First-principles data

[DFT-PBEsol] Y2O3 in R-3c: volume per atom = 14.3 Å³/atom; vs experiment: Y2O3 (Ia-3): volume = 14.90 Å³/atom (295 K, diffraction)